At the DFT-HSE06 level, a neutral O vacancy in cubic SrTiO3 (space group Pm-3m) (40-atom cell) shows a theoretical max. energy gap near EF of 3.127 eV and a theoretical HOMO-LUMO gap of 0.000 eV. In experiments on undoped SrTiO3 (Pm-3m), the band gap is 3.2 eV (powder, photoelectrochemical photocurrent spectrum).